GaAl2Sb3 (Cc) by HSE06@PBE -> computed minimum direct band gap 1.534 eV
Co3NiSi8 (#12), (001) biaxial strain, ε = +0.5% by DFT-PBEsol -> length of lattice vector a 12.56 Å, lattice constant b 3.781 Å, lattice parameter c 6.486 Å, ρ 5.044 g/cm^3, mean NN distance 2.297 Å, minimum first-shell coordination distance d_min of Ni 2.324 Å
In2GeSiO7 (#8) by DFT-PBEsol -> cell volume per atom 12.5 Å³/atom
marcasite-type RuAs2 (Pnnm), +1.5% uniaxial strain along [010], other dimensions held by GW (G₀W₀@PBE) (remark: doubtful: the k-points may have missed a band edge, or a crossing of bands) -> computed bandgap energy 0.79 eV; vs experiment: unstrained RuAs2 (Pnnm): optical gap = 0.8 eV (300 K, direct, approximate)
ordered InSe0.5S0.5, 2D sheet, both in-plane lattice constants changed by -2% by HSE03 -> computed bandgap energy 2.54 eV
SiSe2 (#152) by GLLB-SC -> computed bandgap energy 2.79 eV; vs experiment: SiSe2 (phase not stated): band gap = 2.4 eV
Ag2Se (#225) by DFT (r2SCAN) -> cell volume per atom 21.8 Å³/atom; vs experiment: Ag2Se (P212121): volume = 19.80 Å³/atom (diffraction)
TaMoSe4, 2D sheet, uniaxial strain εyy = -3%, y in-plane and ⊥ shortest lattice vector by rev-vdW-DF2 -> electronic density of states near the Fermi level (within about 0.2 eV) 0.642 states/eV per atom